LaYNb2O8 (P2), +0.75% biaxial strain in the (100) plane / DFT (r2SCAN) / volume 13.1 Å³/atom
rutile HfO2 (P42/mnm) / DFT (LDA) / volume 12.2 Å³/atom; vs observed: HfO2 (P21/c): volume 11.53 Å³/atom (diffraction)